crystal; space group; measured; theory; remark; E_f [eV/atom]
ZrIn2F6; C2/m, no. 12; -; SCAN+rVV10; doubtful: it includes the strain energy of another functional's geometry; -3.06
Sn5SrTe6; C2/m, no. 12; -; SCAN+rVV10; doubtful: it includes the strain energy of another functional's geometry; -0.47
AgNiTe; F-43m, no. 216; -; HSE06; doubtful: it includes the strain energy of another functional's geometry; -0.08
TiAg3KSe4; P-43m, no. 215; -; PBEsol+SOC; -; -0.65
MnPtCaSi2; I-4m2, no. 119; -; r2SCAN; -; -0.79
Ni2Al3; P63/mmc; Ni2Al3 (hexagonal, P-3m1): formation enthalpy = -282.4 kJ/mol (298 K); PBEsol; -; -0.34
Pd2GeSi; P4mm, no. 99; -; rSCAN; doubtful: it includes the strain energy of another functional's geometry; -0.37
V2MgO6; C2/m, no. 12; formation enthalpy = -2200 kJ/mol (298 K, Kubaschewski's thermochemical tables); MS0; doubtful: it includes the strain energy of another functional's geometry; -2.59
AlB4N5; R3m; -; r2SCAN+rVV10; doubtful: it includes the strain energy of another functional's geometry; -1.23
ZnCdMg2O4; R3m, no. 160; -; r2SCAN+D3(BJ); doubtful: it includes the strain energy of another functional's geometry; -2.19
Pt4Pd3Au5; Cm; -; r2SCAN+SOC; -; -0.04
Al3Ni2Y; P6/mmm, no. 191; -; MACE-MPA-0 (machine-learned potential); -; -0.65
Cu2AlTi; P4/nmm, no. 129; -; LDA; -; -0.23
MoKCs2Br6; Fm-3m, no. 225; -; PBEsol; -; -1.42
Cu3Ag; Pmmm, no. 47; -; SCAN; doubtful: it includes the strain energy of another functional's geometry; 0.08
InRbO2; R-3m, no. 166; -; PBEsol; -; -1.61
MgCdHgZnS4; Pm; -; MACE-MPA-0 (machine-learned potential); -; -0.74
PdZr2N; R-3m, no. 166; -; r2SCAN+rVV10; -; -1.22
Ir3Nb; P63/mmc, no. 194; -; LDA; doubtful: it includes the strain energy of another functional's geometry; -0.61
Zn2CdMg5O8; P4/mmm, no. 123; -; r2SCAN; -; -2.39
ScTiO; P4/nmm; -; PBEsol; -; -2.06
SnTiSr4O8; C2/m, no. 12; -; r2SCAN; -; -2.99
AgRbSe; P4/nmm, no. 129; -; SG4; -; -0.60
Al3GaAs3Sb; Cm, no. 8; -; LDA; doubtful: it includes the strain energy of another functional's geometry; -0.35
SnCa2Se2S; Imm2, no. 44; -; r2SCAN; -; -1.69
Ta2BaF6; P-31m, no. 162; -; PBEsol; -; -2.66
Zn2MgBa; Amm2, no. 38; -; PBEsol; -; -0.08
tetragonal CsN3; I4/mcm, no. 140; formation enthalpy = -2.4 kcal/mol (298 K); PET-MAD-S 1.6 (machine-learned potential); -; -0.25
AuNiCo4; P4/mmm, no. 123; -; r2SCAN-L; -; 0.14
half-Heusler IrTiAs; -; -; r2SCAN; -; -0.99
NbWSi2; P4mm, no. 99; -; AM05; -; -0.43
Co6Ti4ScLu; I4/mmm, no. 139; -; MACE-MPA-0 (machine-learned potential); -; -0.37